DFT results

Q: What does r2SCAN meta-GGA give for Y2Ir2O7 (Fd-3m)?
A: The volume is 11.9 Å³ per atom.

Q: What does r²SCAN+rVV10 give for a random alloy of Ge0.104Sn0.896Se (Pnma)?
A: The volume is 26.9 Å³ per atom.

Q: What does r2SCAN meta-GGA give for BaFeTeO6 (C2, No. 5)?
A: The volume is 14.9 Å³ per atom.

As measured, CrFeP (Pnma) has a volume of 11.55 Å³/atom (diffraction).
Task: estimate the r2SCAN meta-GGA result for CrFeP (Pnma, No. 62).
Answer: volume 11.4 Å³ per atom

When PtBi2 (Pa-3) is measured, the volume is 25.09 Å³/atom (diffraction).
Task: estimate the r²SCAN+rVV10 result for pyrite-type platinum dibismuthide (Pa-3, No. 205).
Answer: volume 25.4 Å³ per atom

Task: estimate the r²SCAN+U result for a substitutionally disordered alloy of V0.25Rh0.75O2 (Pmma, No. 51).
Answer: volume 10.2 Å³ per atom

Q: What does r²SCAN+rVV10 give for CuAuBi (P-3m1)?
A: The volume is 20.6 Å³ per atom.

Experimentally, BaTe (Fm-3m) has a volume of 42.62 Å³/atom (diffraction).
Task: estimate the r²SCAN+rVV10 result for rocksalt barium telluride.
Answer: volume 43.2 Å³ per atom

Q: What does r2SCAN meta-GGA give for Bi4Ru2O11 (P-1)?
A: The volume is 13.9 Å³ per atom.

Q: What does r2SCAN meta-GGA give for Ba2Ir3O10 (C2/m, No. 12)?
A: The volume is 13.0 Å³ per atom.

Q: What does r2SCAN meta-GGA give for a substitutionally disordered alloy of Mn0.5Hf0.5CoGe (Pnma, No. 62)?
A: The volume is 14.3 Å³ per atom.

In experiments on CaV2O4 (Pnma), the volume is 10.54 Å³/atom (diffraction).
Q: What does r²SCAN+U give for CaV2O4 (P21/m)?
A: The volume is 12.0 Å³ per atom.